LaY5N6 [C2/m], Ba substituting for La, 1 in 4 | DFT (PBEsol) | theoretical largest spacing between adjacent energy levels near the Fermi level 0.206 eV | theoretical highest occupied to lowest unoccupied eigenvalue gap 0.000 eV
rhombohedral LaAlO3 [R-3c] | WC | theoretical largest spacing between adjacent energy levels near the Fermi level 3.962 eV | theoretical highest occupied to lowest unoccupied eigenvalue gap 3.962 eV [measured: band gap 5.6 eV (perovskite)]
AgBC₄N₄ [P4̄3m], Hf_{Ag}, 1 out of 4 | DFT-LDA | theoretical largest spacing between adjacent energy levels near the Fermi level 2.651 eV | theoretical highest occupied to lowest unoccupied eigenvalue gap 0.000 eV
Ba₂Zr₃O₈ [C2/m], Hf_{Zr} (site 1 of 2), 1 out of 6 | r2SCANh | theoretical largest spacing between adjacent energy levels near the Fermi level 5.330 eV | theoretical highest occupied to lowest unoccupied eigenvalue gap 5.330 eV
ScAl4N5 [Cm], O substituting for N (site 4 of 5), 1 in 15 | HSE06 hybrid DFT | theoretical largest spacing between adjacent energy levels near the Fermi level 3.963 eV | theoretical highest occupied to lowest unoccupied eigenvalue gap 0.000 eV [measured: Al0.8Sc0.2N (alloy, P63mc): band gap 5.0 eV (film, absorption edge from spectroscopic ellipsometry)]
rhombohedral Sb₂Te₃, Ga_{Sb}, 1 out of 14 | HSE06+D3(BJ) | theoretical largest spacing between adjacent energy levels near the Fermi level 0.590 eV | theoretical highest occupied to lowest unoccupied eigenvalue gap 0.590 eV [measured: undoped Sb2Te3 (tetradymite, R-3m): band gap 0.3 eV (298 K)]
AsP, sheet | vdW-DF3-opt2 | theoretical largest spacing between adjacent energy levels near the Fermi level 1.883 eV | theoretical highest occupied to lowest unoccupied eigenvalue gap 1.883 eV
BaHgSe2 [Pmc21] | DD-r2SCANH | theoretical largest spacing between adjacent energy levels near the Fermi level 1.860 eV | theoretical highest occupied to lowest unoccupied eigenvalue gap 1.860 eV [measured: band gap 1.56 eV (optical diffuse reflectance spectroscopy)]
kesterite-type Cu₂ZnSnSe₄ | HISS | theoretical largest spacing between adjacent energy levels near the Fermi level 1.189 eV | theoretical highest occupied to lowest unoccupied eigenvalue gap 1.189 eV [measured: band gap 1.05 eV (kesterite, direct, at zone centre, diffuse reflectance and transmission)]
Ba₃Hf₂MnO₉ [P3̄m1], neutral Liᵢ, 30 atoms/cell | DFT (PBEsol) (remark: doubtful) | theoretical largest spacing between adjacent energy levels near the Fermi level 1.284 eV
Na3BS3 [C2/c], As substituting for S (site 2 of 2), 1 in 12 | HSE06 hybrid DFT | theoretical largest spacing between adjacent energy levels near the Fermi level 1.616 eV | theoretical highest occupied to lowest unoccupied eigenvalue gap 1.616 eV | total spin moment per cell 1 μB | maximum site-projected spin moment 0.247 μB
ordered WS₁.₅Te₀.₅, Ta_{W} (next to 5 S and 1 Te) in a sheet, 1 out of 12 | r2SCAN meta-GGA | theoretical largest spacing between adjacent energy levels near the Fermi level 1.361 eV | theoretical highest occupied to lowest unoccupied eigenvalue gap 0.000 eV
RbClF [I4/mmm] | HSE06 hybrid DFT | theoretical largest spacing between adjacent energy levels near the Fermi level 4.671 eV | theoretical highest occupied to lowest unoccupied eigenvalue gap 4.671 eV
MgMnF₄ [P2₁/c], Br_{F} (next to 1 Mg and 2 Mn), 1 out of 24 | DD-r2SCANH | theoretical largest spacing between adjacent energy levels near the Fermi level 8.261 eV | theoretical highest occupied to lowest unoccupied eigenvalue gap 8.261 eV | total spin moment per cell 0.000 μB | maximum site-projected spin moment 4.545 μB
AlB₂P₂As [Cmc2₁] | HSE06 hybrid DFT | theoretical largest spacing between adjacent energy levels near the Fermi level 0.927 eV | theoretical highest occupied to lowest unoccupied eigenvalue gap 0.927 eV
ferroelectric LiTaO₃ | HSE06 hybrid DFT | theoretical largest spacing between adjacent energy levels near the Fermi level 5.293 eV | theoretical highest occupied to lowest unoccupied eigenvalue gap 5.293 eV [measured: band gap 4.7 eV]
24R-SiC, Zn_{Si} (site 1 of 8), doped with 4.17% zinc | r2SCAN meta-GGA (remark: doubtful: the moment doesn't fit the electron count, so bands are partly filled on this k-mesh) | theoretical largest spacing between adjacent energy levels near the Fermi level 1.016 eV | theoretical highest occupied to lowest unoccupied eigenvalue gap 0.000 eV [measured: undoped SiC (24R, R3m): band gap 2.73 eV (indirect, exciton energy gap, free-exciton binding energy not added, low temperature, optical absorption and luminescence)]
GeSi₁₃ [C2], neutral Hᵢ, 56 atoms/cell | HSE06 hybrid DFT | theoretical largest spacing between adjacent energy levels near the Fermi level 0.917 eV | theoretical highest occupied to lowest unoccupied eigenvalue gap 0.000 eV
InGa₃PAs₃ [Pmm2], Be_{Ga} (next to 3 As and 1 P), 1 out of 12 | HSE06 hybrid DFT | theoretical largest spacing between adjacent energy levels near the Fermi level 1.370 eV | theoretical highest occupied to lowest unoccupied eigenvalue gap 0.000 eV
NaCl-type CdSe | HSE06 hybrid DFT | theoretical largest spacing between adjacent energy levels near the Fermi level 0.365 eV | theoretical highest occupied to lowest unoccupied eigenvalue gap 0.365 eV [measured: CdSe (phase not stated): band gap 1.7 eV (bulk macrocrystals)]
BaUSi₂O₈ [Cmcm], In_{Si}, 1 out of 4 | DSH | theoretical largest spacing between adjacent energy levels near the Fermi level 3.091 eV | theoretical highest occupied to lowest unoccupied eigenvalue gap 2.737 eV | total spin moment per cell 1 μB | maximum site-projected spin moment 0.383 μB
Hf₄ZrS₂Se₈ [P3m1] | RS-DDH | theoretical largest spacing between adjacent energy levels near the Fermi level 0.879 eV | theoretical highest occupied to lowest unoccupied eigenvalue gap 0.879 eV
Sr2ZrO4 [Pbam], As substituting for O (5-fold site), 1 in 16 | HISS | theoretical largest spacing between adjacent energy levels near the Fermi level 1.865 eV | theoretical highest occupied to lowest unoccupied eigenvalue gap 1.865 eV | total spin moment per cell 1 μB | maximum site-projected spin moment 0.529 μB
cubic BaZrO₃ [Pm3̄m], P_{O}, doped with 8.33% phosphorus | B3PW91 | theoretical largest spacing between adjacent energy levels near the Fermi level 2.591 eV | theoretical highest occupied to lowest unoccupied eigenvalue gap 0.000 eV | total spin moment per cell 1 μB | maximum site-projected spin moment 0.342 μB [measured: undoped BaZrO3 (cubic perovskite, Pm-3m): band gap 5.3 eV]
Hg7BiO8 [Cm], far pair | HSE06+D3(BJ) | theoretical largest spacing between adjacent energy levels near the Fermi level 1.895 eV | theoretical highest occupied to lowest unoccupied eigenvalue gap 1.895 eV
InAl4PSb4 [I-4], Bi substituting for Sb, 1 in 12 | DD-RSH-CAM | theoretical largest spacing between adjacent energy levels near the Fermi level 1.736 eV | theoretical highest occupied to lowest unoccupied eigenvalue gap 1.736 eV
Cd₃AsCl₂Br [Pm], Te_{Cl} (2-fold site), 1 out of 8 | HSEsol | theoretical largest spacing between adjacent energy levels near the Fermi level 0.867 eV | theoretical highest occupied to lowest unoccupied eigenvalue gap 0.654 eV | total spin moment per cell 1 μB | maximum site-projected spin moment 0.637 μB
LaGaOS2 [Pbcm] | r2SCAN0 | theoretical largest spacing between adjacent energy levels near the Fermi level 4.014 eV | theoretical highest occupied to lowest unoccupied eigenvalue gap 4.014 eV [measured: band gap 3.0 eV (diffuse reflectance)]
HfMoO₄ [I4₁/amd], Bi_{Mo}, 1 out of 4 | DFT (PBEsol) (remark: doubtful) | theoretical largest spacing between adjacent energy levels near the Fermi level 0.504 eV
HfTiSi₂O₈ [Cm] | r2SCAN0 | theoretical largest spacing between adjacent energy levels near the Fermi level 5.380 eV | theoretical highest occupied to lowest unoccupied eigenvalue gap 5.380 eV
ZnMnSiO₅ [P1̄], Fe_{Mn} (site 1 of 2), 1 out of 4 | DFT (PBEsol) (remark: not the ground state) | theoretical largest spacing between adjacent energy levels near the Fermi level 0.428 eV | theoretical highest occupied to lowest unoccupied eigenvalue gap 0.428 eV
Mg2Cd2Zn3O7 [R3m], neutral Mg vacancy (site 1 of 2), 42-atom cell | r2SCAN+rVV10 (remark: doubtful: the moment doesn't fit the electron count, so bands are partly filled on this k-mesh) | theoretical largest spacing between adjacent energy levels near the Fermi level 0.750 eV | theoretical highest occupied to lowest unoccupied eigenvalue gap 0.000 eV